At the PBEsol+DMFT level, the hexagonal CoNiCu₂ (112̄0) surface in P6̄m2 (slab thickness = 3.7 Å) shows a calculated bandgap energy of 0.00 eV.
According to PBEsol, neutral Ga on the Y site (GaY) in tetragonal Y₂AgCu₄Ga₃ in P4̄m2 (pure-element reservoirs, 30-atom supercell) has a defect formation enthalpy ΔHf of 3.01 eV.
At the MACE-MPA-0 (machine-learned potential) level, Ni5Ga4Al in P4/mmm shows a wavenumber of the lowest-lying optical phonon at the Brillouin zone centre (negative if imaginary) of 68.40 cm^-1.
At the M08-HX level, HgSiO3 in R-3c shows a median of the energy distribution of optical transitions of 15.53 eV.
At the LDA level, the hexagonal Y₃PtZn₃Si₂ (101̄0) surface in P6̄2m (slab thickness = 17.6 Å) shows a DOS near EF (about ±0.2 eV) of 0.438 states/eV per atom.
At the PBEsol level, a substitutional Bi impurity at the Ge site (BiGe) (site 2 of 2) in rhombohedral MgSnGe₂O₆ in R3 (on 1 of 8 sublattice sites) shows a substitutional energy of 3.38 eV.
At the PBEsol level, the tetragonal Sc₄PtIn₃ (110) surface in P4/mmm (slab thickness = 11.4 Å) shows a surface formation energy of 1.13 J/m^2.
According to MS-PBEl, monoclinic Hf₂TiMoC₂N₂ in C2 has a DOS near EF (about ±0.4 eV) of 0.341 states/eV per atom.
At the r2SCAN+rVV10 level, a substitutional Zr impurity at the Nb site (ZrNb) in tetragonal NbPt in P4/mmm (on 1 of 16 sublattice sites) shows a DOS near EF (about ±0.4 eV) of 0.596 states/eV per atom.
In experiments on ZrSe2 (P-3m1), the electron affinity is 5.02 eV ((001) face, photoemission threshold minus known band gap). At the HSE06+D3 level, a sheet of ZrSe2 in P-6m2 (5 layers) shows an electron affinity (EA) of 5.41 eV.
When CeRh2Si2 (I4/mmm) is measured, the ordered moment is 1.5 μB (for Ce, at one third of the Néel temperature). According to LDA, tetragonal CeRh₂Si₂ in I4/mmm has a DOS near EF (about ±0.4 eV) of 1.872 states/eV per atom, a degree of spin polarisation around EF of 13.94 % and a largest local magnetic moment (spin contribution) of 0.181 μ_B.
According to r2SCAN, the neutral Rb vacancy (VRb) (site 3 of 3) in tetragonal FrRb₃Te₂ in P4̄m2 (pure-element reservoirs, 24-atom supercell) has a defect formation enthalpy ΔHf of 2.86 eV.
According to rVV10, monoclinic SnZrBr₆ in C2/m (remark: without LO-TO splitting) has a maximum zone-center phonon frequency (no LO-TO splitting) of 209 cm^-1.
According to r2SCAN+D3(BJ), the neutral S vacancy (VS) (site 1 of 2) in orthorhombic TeS in P2₁2₁2₁ (S-rich case, periodic cell with 32 atoms) has a defect formation enthalpy ΔHf of 0.43 eV.
According to HSE06, Mn substituting for Cd in CdCN2 in R-3m (25% Mn) has a calculated maximum gap around the Fermi energy of 2.816 eV, a calculated HOMO-LUMO gap of 2.816 eV, a net spin magnetisation per cell of 5 μ_B and a largest local magnetic moment (spin contribution) of 4.504 μ_B.
At the PBEsol level, HoTl3 in Pm-3m shows a magnetic moment of 0.91 μB/atom.
According to PBEsol, a neutral Mo-on-W antisite (next to 4 Mo and 4 W) in W3Mo in Fm-3m (32-atom cell) (remark: doubtful) has a DOS near EF (about ±0.4 eV) of 0.569 states/eV per atom.
At the PBEsol level, neutral As on the Ga site (AsGa) (site 1 of 5) in triclinic ordered Ga₀.₆₂₅Al₀.₃₇₅As in P1 (cell size N_atoms = 32) shows a calculated HOMO-LUMO gap of 0.000 eV.
At the HSE06 level, the NiAs-type CoSb (112̄0) surface (slab thickness = 7.6 Å) shows a work function of 4.97 eV.
At the r2SCAN level, Y2ScIrGa3Sn2 in Amm2 shows an atomic volume of 21.0 Å³ per atom.
At the PET-OMAD-S (machine-learned potential) level, NbPd8 in I4/mmm shows a modulus of rigidity (Hill average) of 69.88 GPa, an E_Hill of 187.5 GPa, a c11 of 312.9 GPa, a c12 of 113.6 GPa, a c13 of 167.6 GPa and a c33 of 255.6 GPa.
According to HSE06, Re substituting for Ta (site 2 of 2) in 6R-TaSe2 in R3m (1 in 8) has a DOS near EF (about ±0.4 eV) of 0.281 states/eV per atom.
At the HSE06 level, Ni substituting for Li (site 1 of 2) in Li2PbGeCl6 in R3 (1 in 6) shows a calculated HOMO-LUMO gap of 2.029 eV, a net spin magnetisation per cell of 1 μ_B and a largest local magnetic moment (spin contribution) of 0.956 μ_B.
According to MACE-MPA-0 (machine-learned potential), tetragonal LaCu₂SnSb in P4/nmm has an atomic volume of 21.9 Å³ per atom.